crystal	space group	case	experimental value	theory	remark	elastic-constant Debye temperature T_D [K]
SnHgS2	R-3m	-	-	DFT (LDA)	-	165.3
Al3BSb2As2	Pmm2, orthorhombic	-	-	DFT-PBEsol	doubtful	334.4
ordered Sn0.5Si0.5O2	I41md, tetragonal	-	-	DFT-PBEsol	-	625.5
SnSi2Ge3	Cc	-	-	PET-MAD-S 1.6 (machine-learned potential)	-	340.1
YScGaN3	P3m1	-	-	DFT-PBEsol	-	545.5
In3BP2As2	Cm, monoclinic	-	-	PET-MAD-S 1.6 (machine-learned potential)	-	273.0
aluminum gallium nitride AlGa2N3	Imm2, orthorhombic	under an applied pressure of 8 GPa	-	DFT-PBEsol	-	684.2
ZrGeO4	Cmmm, orthorhombic	-	-	DFT-PBEsol	-	646.6
Si9C	Cm	-	-	GFN1-xTB (tight binding)	-	595.6
CSi7	Pmm2, orthorhombic	-	-	DFT-PBEsol	-	661.4
R8 Si	R-3, rhombohedral	-	Si (Fd-3m): Debye temperature = 640 K (bulk value)	DFT (LDA)	doubtful	609.6
ScCu2InO4	C2/m	-	-	DFT-PBEsol	-	376.5
CuPt-ordered GaP0.5As0.5	-	-	-	DFT-PBEsol	-	377.9
magnesium cadmium zinc selenide Mg2CdZnSe4	C2/m, monoclinic	-	-	DFT-PBEsol	-	309.1
tantalum vanadium carbide TaVC2	P4/mmm, tetragonal	-	-	DFT-PBEsol	-	706.3
zirconium silicide ZrSi	Cmmm, orthorhombic	lattice fixed to that of TiSi	-	DFT-PBE	-	518.1
ordered Zn0.5Hg0.5S	P3m1, trigonal	-	-	optB88-vdW	-	217.0
strontium scandium tantalum oxide Sr2ScTaO6	C2/m, monoclinic	-	-	DFT-PBE	-	493.8
tantalum silicide TaSi2	I4/mmm, tetragonal	-	TaSi2 (P6422): Debye temperature = 552 K (from elastic constants by resonant ultrasound spectroscopy)	DFT-PBE	-	533.1
indium gallium aluminum antimonide In2GaAlSb4	Cm, monoclinic	-	-	SevenNet-0 (machine-learned potential)	-	167.8
molybdenum chromium nitride Mo2CrN3	R32, rhombohedral	-	-	MACE-MPA-0 (machine-learned potential)	-	693.9
MgCdSSe	Pmm2	-	-	DFT-PBE	-	234.1
Ag	-	-	Debye temperature = 226.6 K (calorimetric, heat capacity at 3-5 K)	DFT-PBE	-	213.5
ScInAlN3	P3m1	-	-	DFT-PBEsol	-	695.5
cesium gold selenide CsAu3Se2	P-3m1, trigonal	-	-	DFT-PBEsol	-	94.04
NiAs-type AlP	P63/mmc	-	AlP (F-43m): Debye temperature = 687 K (300 K)	GFN1-xTB (tight binding)	-	368.6
intermetallic TaRuNiAl	P4mm, tetragonal	-	-	DFT-PBEsol	-	328.8
Sr2KAsCl2	P-6m2, hexagonal	-	-	DFT-PBEsol	-	214.2
ordered Si0.5Sn0.5	P3m1, trigonal	-	-	DFT-r2SCAN	-	335.5
MgCl2	Pnnm	-	-	DFT (LDA)	-	366.7
WC-type WN	-	-	-	DFT-PBEsol	-	515.4
indium gallium aluminum antimonide In3GaAlSb5	Cm, monoclinic	-	-	DFT-PBE	doubtful	205.7